Computed values

InGeSe (R$\bar{3}$m); r²SCAN; mean atomic volume: 28.2 Å3/atom
CdInSbTe (R3m); r²SCAN; mean atomic volume: 35.3 Å3/atom
Na$_{2}$(C$_{3}$H$_{6}$O$_{4}$SCl)$_{2}$·H$_{2}$O (C2/c); r2SCAN+rVV10; mean atomic volume: 10.6 Å3/atom [experimental value: volume = 11.29 Å³/atom (293 K, diffraction)]
Ge2TeS (P21/m); HSE; mean atomic volume: 24.7 Å3/atom
Sr$_{2}$PtCu (R3m); optB86b-vdW; mean atomic volume: 31.2 Å3/atom
AlNbO$_{4}$ (Cm); r²SCAN; mean atomic volume: 12.0 Å3/atom
Sr$_{3}$Mo$_{2}$O$_{9}$ (C2/c); HSE; mean atomic volume: 13.2 Å3/atom
Ca$_{7}$LaN$_{3}$ (P3m1); optB86b-vdW; mean atomic volume: 26.0 Å3/atom
Sc$_{6}$MoO$_{12}$ (R$\bar{3}$); r2SCAN+rVV10; mean atomic volume: 11.2 Å3/atom
BaPbAl4O8 (Pm); HSE; mean atomic volume: 14.7 Å3/atom
ZrSiPo (P4/nmm); rev-vdW-DF2; mean atomic volume: 23.9 Å3/atom
Ruddlesden–Popper Sr$_{3}$Ti$_{2}$O$_{7}$ (I4/mmm); r2SCAN+rVV10; mean atomic volume: 12.8 Å3/atom [experimental value: volume = 12.92 Å³/atom (diffraction)]
pyrochlore Gd$_{2}$Ru$_{2}$O$_{7}$; r²SCAN; mean atomic volume: 12.2 Å3/atom
FeIrO$_{4}$ (I4$_{1}$md); r2SCANh; mean atomic volume: 10.4 Å3/atom
Sr$_{2}$NiSi (R3m); GGA-PBEsol; mean atomic volume: 29.4 Å3/atom
ScInSe$_{3}$ (Cmc2$_{1}$); r2SCAN+rVV10; mean atomic volume: 25.6 Å3/atom
MgNb$_{2}$N$_{3}$ (P6$_{3}$/mcm); r²SCAN; mean atomic volume: 10.3 Å3/atom
Mn$_{2}$SnO$_{4}$ (P4$_{3}$22); r2SCAN+U; mean atomic volume: 12.6 Å3/atom
MgAg2Sn (Fm-3m); r²SCAN; mean atomic volume: 19.5 Å3/atom
CsTh$_{3}$Te$_{6}$ (P$\bar{3}$1m); r2SCAN+rVV10; mean atomic volume: 48.7 Å3/atom
Nb$_{2}$Te$_{2}$Se (C2/m); r²SCAN; mean atomic volume: 23.6 Å3/atom
CaSnI$_{4}$ (P2/m); HSE; mean atomic volume: 46.0 Å3/atom
Sc2ZrAg (P4/mmm); r²SCAN; mean atomic volume: 21.9 Å3/atom
double perovskite La$_{2}$MgTiO$_{6}$; r²SCAN; mean atomic volume: 12.2 Å3/atom [experimental value: volume = 12.10 Å³/atom (diffraction)]